tetragonal Al4 Ni15 V1 (P4/mmm) by r2SCAN meta-GGA → density 7.90 g/cm³, energy above competing phases 0 meV/atom, cohesive energy 4.84 eV/atom, states at Fermi level 0.49 per eV per atom
rhombohedral Mg3 Tl1 Y4 (R-3m) by r2SCAN meta-GGA → shear modulus 30 GPa, Young's modulus 74 GPa
tetragonal Ir1 O2 (P42/mnm), (110) facet by r2SCAN meta-GGA → work function 6.02 eV
Ta3W13 (Pm-3m) by r2SCAN meta-GGA → bulk modulus 299 GPa
triclinic B3 Na1 S5 (P1) by diffusion Monte Carlo on cohesion (with LDA's fixed nodes) → cohesive energy by diffusion Monte Carlo 4.46 eV per atom
rhombohedral Ba9 O24 Sc2 Si6 (R-3) by r2SCAN meta-GGA → computed band gap 4.99 eV
B2 CaO by AFQMC on cohesion (with the RPA's size correction) → cohesive energy by AFQMC 5.00 eV per atom, share of the cohesive energy that comes from correlation 37 %; vs experiment: CaO (Fm-3m): cohesive energy 1061 kJ/mol
tetragonal InTe, (110) facet by r2SCAN meta-GGA → ionization energy 4.37 eV
WRu5Si4 (R-3m), (10-11) surface by r2SCAN meta-GGA → work function 4.69 eV
orthorhombic Fe1 Ni1 Si1 (Pnma), (210) facet by r2SCAN meta-GGA → work function 4.89 eV
SiAs4Te7 (P-3m1) by r²SCAN+rVV10 → bulk modulus 38 GPa
monoclinic Co2 Ni5 (C2/m), double counting: fixed, bands: r2scan, kelvin: 600 by r²SCAN+DMFT at 600 K with a fixed double counting → magnetic ions' share of the states at the poorer edge of the gap by DMFT, taken as 0 if there is no gap or a wide band sets it 0.00 %
orthorhombic B1 C1 Ta2 (Cmcm), (010) facet by r2SCAN meta-GGA → surface energy 2.01 J/m²
alpha-B2O3 by r2SCAN meta-GGA → shear modulus 50 GPa, Young's modulus 113 GPa; vs experiment: B2O3 (amorphous): Young's modulus 17 GPa; B2O3 (amorphous, glass): shear modulus 6.55 GPa (298 K)
tetragonal B4 Co4 Hf1 Zr1 (P4/mmm), (112) facet, spin-unpolarized by r2SCAN meta-GGA → work function 4.63 eV
cubic Fe1 N1 (F-43m) by r2SCAN meta-GGA → bulk modulus 168 GPa; vs experiment: Fe1 N1 (P63/mmc): bulk modulus 185 GPa (single crystal, single-crystal synchrotron XRD in a diamond anvil cell)
orthorhombic C1 V3 (Cmcm) by r2SCAN meta-GGA → density 6.38 g/cm³, energy above competing phases 29 meV/atom, cohesive energy 5.81 eV/atom, states at Fermi level 0.46 per eV per atom
BiMoO4 (Pna21) by r2SCAN meta-GGA → volume 13.5 Å³ per atom
Co4Al (I4/m) by r2SCAN meta-GGA → shear modulus 71 GPa, Young's modulus 188 GPa
Al2O3 (Cc) by HSE06 hybrid DFT → computed band gap 5.70 eV; vs experiment: Al2O3 (α (sapphire), R-3c): band gap 8.8 eV
tetragonal Rh8 Ti1 (I4/mmm) by r2SCAN meta-GGA → computed band gap 0.00 eV
Hf2O (Pnnm) by r2SCAN meta-GGA → density 13.55 g/cm³, energy above competing phases 51 meV/atom, cohesive energy 7.07 eV/atom, states at Fermi level 0.25 per eV per atom
monoclinic As3 Cd2 P1 Si2 (C2) by HSE06 hybrid DFT → formation energy -0.21 eV per atom
Mg6Ge2Si (Immm), (110) surface by r2SCAN meta-GGA → ionization energy 3.37 eV
AcTaO4 (Cmc21) by r2SCAN meta-GGA → density 9.18 g/cm³, energy above competing phases -86 meV/atom, cohesive energy 7.34 eV/atom
hexagonal Al1 C2 Cr3 (P63/mmc) by r2SCAN meta-GGA → formation energy -0.06 eV per atom
rhombohedral Cd1 Mg4 Se5 (R3m) by derived from DFT (r²SCAN) → band gap of the r2SCAN run from which G0W0 starts 2.27 eV
Mg3NiO4 (Pm-3m) by r²SCAN+U+rVV10 → bulk modulus 178 GPa
cubic As1 F6 Na1 (Fm-3m), (100) facet by r2SCAN meta-GGA → ionization energy 10.16 eV
triclinic O13 Si4 V4 (P-1) by r²SCAN+U+rVV10 → magnetic moment 0.00 μB per atom
orthorhombic Cs2 P3 (Fmmm) by diffusion Monte Carlo on cohesion (with LDA's fixed nodes, against r²SCAN) → correction by diffusion Monte Carlo to the cohesive energy -0.03 eV per atom
Mn2FeAl3 (P4/mmm) by r2SCAN meta-GGA → density 5.15 g/cm³, energy above competing phases 17 meV/atom, cohesive energy 3.93 eV/atom, states at Fermi level 0.48 per eV per atom